First-principles data

Pt$_{3}$TeS$_{3}$Se$_{2}$ (P3m1, trigonal), (0001)-plane biaxial strain: -2%; DFT (LDA); mean density of states in a window of roughly ±0.2 eV centred on E$_{F}$ 0.179 states/eV per atom
Ge$_{2}$SnSSe$_{2}$ (Imm2, orthorhombic); DFT-HSE06; calculated E$_{g}$ (direct) 0.177 eV
Ti$_{3}$FePdNi$_{3}$ (P4mm, tetragonal); DFT-HSE06; mean density of states in a window of roughly ±0.2 eV centred on E$_{F}$ 0.467 states/eV per atom; spin polarisation near the Fermi level 47.45 %; largest atomic spin magnetic moment 3.421 μ_B
Sr$_{2}$Co$_{3}$O$_{5}$ (Cmmm, orthorhombic); PET-OMat-S (machine-learned potential); wavenumber of the lowest-lying optical phonon at the Brillouin zone centre (negative if imaginary) 59.40 cm⁻¹
UFeS3 (Cmcm); DFT (LDA); magnetization M 0.40 μB/atom
K$_{2}$Ca$_{2}$SbBi (P4mm, tetragonal); DFT-PBEsol; static relative permittivity 13.7
Cu5PdNi2 (I4/mmm); SevenNet-l3i5 (machine-learned potential); elastic stiffness coefficient c$_{44}$ 83.28 GPa; Poisson's ratio (Hill) 0.361; polycrystalline longitudinal sound velocity 5.048 km/s; polycrystalline transverse sound velocity 2.353 km/s; Debye temperature from elastic wave velocities 344.5 K
InGa$_{5}$P$_{2}$As$_{4}$ (Pm, monoclinic), (001)-plane biaxial strain: -1.2%; PET-OMAD-S (machine-learned potential); ΔE vs. the undeformed cell 2.917 meV atom⁻¹; mean in-plane normal stress in the tension-positive convention -1.778 GPa
Mg$_{2}$HgZnSeTe$_{3}$ (P1, triclinic); PET-OMat-S (machine-learned potential); ΔH$_{f}$ -0.65 eV atom⁻¹
Sc4MoIr3 (I4/mmm); DFT-HSE06 (remark: doubtful; without LO-TO splitting); highest Γ-point phonon frequency 342 cm⁻¹
Sc$_{2}$SbO$_{2}$ (I4/mmm, tetragonal); DFT-r2SCAN; mean density of states in a window of roughly ±0.2 eV centred on E$_{F}$ 0.114 states/eV per atom
InB$_{3}$PBi$_{3}$ (Pmm2, orthorhombic); DFT-PBEsol; mean density of states in a window of roughly ±0.2 eV centred on E$_{F}$ 0.210 states/eV per atom
gamma-Ni$_{2}$SiO$_{4}$; revM06; calculated band gap E$_{g}$ 7.40 eV
orthorhombic CaCl2 (Pnnm); PBEsol+D3; atomic volume 26.3 Å^3/atom; vs experimental value: volume = 28.09 Å³/atom (diffraction)
SnGe$_{2}$O$_{4}$ (Pmc2$_{1}$, orthorhombic); DFT-r2SCAN; atomic volume 13.8 Å^3/atom
Mg$_{4}$Sn$_{3}$ (Immm, orthorhombic), +3.6% shear, axes [100] and [010]; DFT-HSE06; mean density of states in a window of roughly ±0.2 eV centred on E$_{F}$ 0.322 states/eV per atom; ΔE vs. the undeformed cell 1.522 meV atom⁻¹; shear component of the stress tensor 0.575 GPa
alpha-Li$_{3}$N, (0001)-plane biaxial strain: -1.2%; DFT (LDA); mean high-frequency relative permittivity 5.777; isotropically averaged refractive index n(λ → ∞) 2.404; vs experimental value: unstrained Li3N (P6/mmm): refractive index = 2.12 (at 589 nm, only one index listed)
C$_{9}$H$_{7}$N$_{3}$OSe (P$\bar{1}$, triclinic); HSE06+D3 (remark: doubtful); effective mass of electrons 5.15 m₀
FePt3 (I4/mmm); DFT (LDA); mean density of states in a window of roughly ±0.2 eV centred on E$_{F}$ 1.170 states/eV per atom; mean carrier speed at the Fermi energy 2.821 10⁵ m/s; spin polarisation near the Fermi level -8.51 %; largest atomic spin magnetic moment 2.985 μ_B; m$_{L}$ (most magnetic element) 0.093 μ_B; vs experimental value: FePt3 (phase not stated): ordered moment = 3.3 μB (for Fe)
K$_{4}$HgP$_{2}$ (R$\bar{3}$m, rhombohedral); CHGNet 0.3.0 (machine-learned potential); atomic volume 35.8 Å^3/atom; vs experimental value: volume = 35.78 Å³/atom (diffraction)
rhombohedral BiAlO$_{3}$, (10$\bar{1}$0)-plane biaxial strain: +2%; DFT-PBEsol; effective mass of electrons 0.38 m₀
MgIn$_{2}$ (I4/mmm, tetragonal), +4.5% [110] uniaxial strain; DFT-r2SCAN (remark: doubtful); ΔE vs. the undeformed cell 2.369 meV atom⁻¹
C$_{5}$H$_{5}$NO$_{3}$S (P2$_{1}$/c, monoclinic), at 2 GPa; r²SCAN+D3(BJ); calculated band gap E$_{g}$ 3.13 eV
chalcopyrite CuGaTe$_{2}$, -1.5% [100] uniaxial strain; DFT-PBEsol; harmonic mean of the directional hole effective masses 0.092 m₀; ΔE vs. the undeformed cell 0.902 meV atom⁻¹; σ (uniaxial, tension positive) -0.685 GPa; vs experimental value: CuGaTe2 (I-42d): hole mass = 0.65 m_e (powder, doped, 300 K, density-of-states mass from measured Seebeck and Hall data)